According to r2SCAN meta-GGA, RuAsP [Pmn21, No. 31] has a directionally averaged hole effective mass (harmonic mean) of 0.317 mₑ. At the PET-OMat-S (machine-learned potential) level, Hf3TiRh4Sb4 [P-43m] shows a polycrystalline longitudinal sound velocity of 4.593 km/s, a transverse acoustic velocity vT in polycrystalline form of 2.429 km/s and an elastic Debye temperature θD of 295.6 K. According to mBJ, ilmenite-type MgGeO3 [R-3] (+3% biaxial strain in the (10-10) plane) has a calculated min. direct gap of 5.785 eV. In the lab, unstrained MgGeO3 (Pbca) shows an optical gap of 5.68 eV (polycrystal, 295 K, diffuse reflectance). According to PET-OMAD-S (machine-learned potential), MoPt [Pmma] (+2.4% shear strain between [010] and [001]) has a lowest q = 0 optical phonon frequency ν_opt (minus sign if imaginary) of 92.49 1/cm. At the r2SCAN meta-GGA level, CdZn3Se4 [R3m, No. 160] shows a volume of 24 A^3/atom. At the GGA-PBEsol level, MgHf2C [R3m] shows a mean density of states in a window of roughly ±0.2 eV centred on EF of 0.632 states/eV per atom, an average electron speed at the Fermi level of 3.318 10⁵ m/s, a G_Hill of 34.01 GPa, a modulus of elasticity (Hill average) of 91.85 GPa, a second-order elastic constant C11 of 225.3 GPa and a second-order elastic constant C12 of 82.14 GPa. At the HSE06 hybrid DFT level, LaAgIn2 [R3m] (on the lattice of SrAgIn2) shows a mean density of states in a window of roughly ±0.2 eV centred on EF of 0.622 states/eV per atom and an average electron speed at the Fermi level of 4.141 10⁵ m/s. According to GGA-PBEsol, Ba2ErPO6 [Fm-3m] has an E_f of -2.8 eV atom⁻¹. At the r2SCAN meta-GGA level, TaNbCuAl3 [R3m] (remark: without LO-TO splitting) shows a highest optical phonon frequency at Γ of 548 1/cm. According to HSE06 hybrid DFT, ScSbCr2O6 [R3, No. 146] (remark: not the ground state) has a magnetic moment per atom of 0.6 μB per atom. According to MS2, Ta3Al5 [Cmmm] has a volume of 16 A^3/atom. According to GFN1-xTB (tight binding), Be3CdTe4 [P-43m] (remark: without LO-TO splitting) has a highest optical phonon frequency at Γ of 613 1/cm.